Calculated properties

HSE06 run on zinc-blende gallium(III) antimonide (F-43m) finished: calculated minimum direct band gap = 0.663 eV; vs measured: band gap 0.68 eV (sphalerite, 298 K)
PBEsol run on tetragonal RbNaLi2Cl6 (P4/mmm), at a pressure of 4.5 GPa finished: cell length a = 4.623 Å, unit-cell parameter c = 9.183 Å, ρ = 2.835 g/cc, mean NN distance = 2.478 Å
PBE run on alpha-cristobalite SiO2 (P41212), -2% uniaxial strain along [110] finished: static dielectric constant = 4; vs measured: unstrained SiO2 (cristobalite, P41212): static permittivity 3.81 (ceramic, microwave frequency)
HSEsol run on monoclinic zinc metasilicate (C2/m) finished: calculated bandgap energy = 4.5 eV
PBEsol run on trigonal titanium(IV) oxide (P3_221) (remark: without LO-TO splitting) finished: highest optical phonon frequency at Γ = 975 1/cm; vs measured: TiO2 (rutile, P42/mnm): highest zone-centre phonon 24.78 THz, or 826.6 cm⁻¹ (B2g mode, Raman scattering)
rev-vdW-DF2 run on hexagonal aluminium nitride (P-6m2) finished: bulk modulus B0 = 104 GPa; vs measured: AlN (P63mc): bulk modulus 201 GPa (ceramic, hot pressed, 1% porosity)
revPBE run on ScNbFe4 (P-6m2), at 7.5 GPa finished: magnetic moment per atom = 0.9 μB per atom; vs measured: Sc0.5Nb0.5Fe2 (alloy, P63/mmc) at ambient pressure: saturation moment per atom 0.1433 μB (4 K, magnetometry)
PBE run on rhombohedral barium fluorogermanate (R-3m) finished: volume per atom = 15 Å^3/atom; vs measured: volume 13.63 Å³/atom (diffraction)
LDA run on Ge4NBr4Cl, 2D slab (remark: doubtful) finished: ionisation energy = 5.8 eV
SevenNet-0+D3(BJ) (machine-learned potential) run on 1T-SnSe2 (P-3m1), -1.5% uniaxial strain along [1-100] finished: lowest Γ-point phonon frequency excluding acoustic modes (imaginary reported as negative) = 118.2 1/cm
PBE run on monoclinic Y3Sc4N7 (Cm) finished: energy difference ΔE with respect to the C2/m arrangement having 48% dissimilar-atom pairs = 2.807 meV per atom
MACE-MPA-0 (machine-learned potential) run on rutile GeO2 (P42/mnm) finished: volume per atom = 10 Å^3/atom; vs measured: volume 9.20 Å³/atom (diffraction)